Experimentally, Ga2O3 (C2/m) has a volume of 10.44 Å³/atom (273 K, diffraction). According to r2SCAN+D4, Rh2O3(II)-type Ga2O3 has an average volume per atom of 9.3 Å^3/atom. According to DFT (PBEsol), Co1 Pt8 [I4/mmm, #139] (at p = 10 GPa) (remark: doubtful: two programs disagree under PBEsol) has a magnetic moment per atom of 0.43 μB/atom.